Ba₂BiNbO₆ (space group Pmm2) by GGA-PBE (remark: doubtful: it includes the strain energy of another functional's geometry) => ΔHf -2.33 eV per atom
ScMg₂TaO₆ (space group Pmm2) by SevenNet-0 (machine-learned potential) => ΔHf -2.72 eV per atom
Pb2SSe (space group P-3m1) by SevenNet-l3i5 (machine-learned potential) => ΔHf -0.47 eV per atom
InAlS₃ (space group Cm) by GGA-PBEsol => ΔHf -0.79 eV per atom
C15 CaAl2 (space group Fd-3m) by LDA => ΔHf -0.37 eV per atom; vs measured: formation enthalpy = -100 kJ/mol, or -0.346 eV/atom
KNaH₂Te₂ (space group Pm) by revPBE (remark: doubtful: it includes the strain energy of another functional's geometry) => ΔHf -0.48 eV per atom
InMn₃Al₂O₉ (space group Cmc2₁) by PBE+U => ΔHf -2.32 eV per atom
YSc₂N₃ (space group P2₁/m) by LDA => ΔHf -2.20 eV per atom
InAlPSb (space group P3m1) by MACE-MPA-0 (machine-learned potential) => ΔHf -0.16 eV per atom
Ca₂VOsO₆ (space group P2₁/c) by PBE+U => ΔHf -2.58 eV per atom
SnGeSe₂ (space group P4/mmm) by LDA => ΔHf -0.26 eV per atom
RuNi₂Cd (space group Fm3̄m) by SevenNet-l3i5 (machine-learned potential) => ΔHf 0.26 eV per atom
Sc₃YIn₂B₃N₉ (space group P31m) by GGA-PBEsol => ΔHf -0.81 eV per atom
Mn₂AlP (space group P2₁) by LAK (remark: doubtful: it includes the strain energy of another functional's geometry) => ΔHf -0.09 eV per atom
TiP (space group P63/mmc) by GGA-PBE (remark: doubtful: it includes the strain energy of another functional's geometry) => ΔHf -1.21 eV per atom; vs measured: formation enthalpy = -282.8 kJ/mol (298 K)
PbCd₂S₂Se (space group P3m1) by PET-MAD-S 1.6 (machine-learned potential) => ΔHf -0.66 eV per atom
AuIn (space group R-3m) by GGA-PBEsol => ΔHf -0.14 eV per atom; vs measured: AuIn (phase not stated): formation enthalpy = -10.8 kcal/mol (298.15 K)
CoFe (space group C2/m) by PET-OMat-S (machine-learned potential) => ΔHf -0.03 eV per atom
B2 HfPd by MACE-MPA-0 (machine-learned potential) => ΔHf -0.63 eV per atom; vs measured: HfPd (Cmcm): formation enthalpy = -134.8 kJ/mol (high-temperature mixing calorimetry at 1400 K)
Na7AgB4O10 (space group P1) by GGA-PBE => ΔHf -1.96 eV per atom
PbSnSbF (space group Amm2) by rev-vdW-DF2 => ΔHf -0.64 eV per atom
Sb₂Ga₂PAs₃ (space group R3m) by GGA-PBE => ΔHf -0.02 eV per atom
Ti₂SiGe (space group Pmmm) by AM05 (remark: doubtful: it includes the strain energy of another functional's geometry) => ΔHf -0.58 eV per atom
MoNiSi (space group F4̄3m) by GGA-PBEsol => ΔHf 0.00 eV per atom
Hf₄Se₅Te₃ (space group Cm), 54% unlike-species pairs, Cm ordering by SevenNet-l3i5 (machine-learned potential) (remark: doubtful: it includes the strain energy of another functional's geometry) => ΔHf -1.13 eV per atom
Ti₃Mo₃SiGe₂ (space group P6̄2m) by GGA-PBE => ΔHf -0.51 eV per atom
AuFeMn2O6 (space group R3) by GGA-PBE (remark: doubtful: it includes the strain energy of another functional's geometry) => ΔHf -1.15 eV per atom
Ga2AlAs3 (space group P3m1) by r²SCAN => ΔHf -0.52 eV per atom
4H-SiC (space group P63mc), started as P63mc (form 1) by PBE+D3(BJ) (remark: doubtful: it includes the strain energy of another functional's geometry) => ΔHf -0.30 eV per atom; vs measured: formation enthalpy = -66.6 kJ/mol (4H)
BiInTa₂Se₈ (space group P2) by PET-OMAD-S (machine-learned potential) (remark: doubtful: it includes the strain energy of another functional's geometry) => ΔHf -0.53 eV per atom
SiSn (space group P6₃mc) by LDA (remark: doubtful: it includes the strain energy of another functional's geometry) => ΔHf 0.16 eV per atom
BaAg2Ga (space group R-3m) by GGA-PBEsol => ΔHf -0.24 eV per atom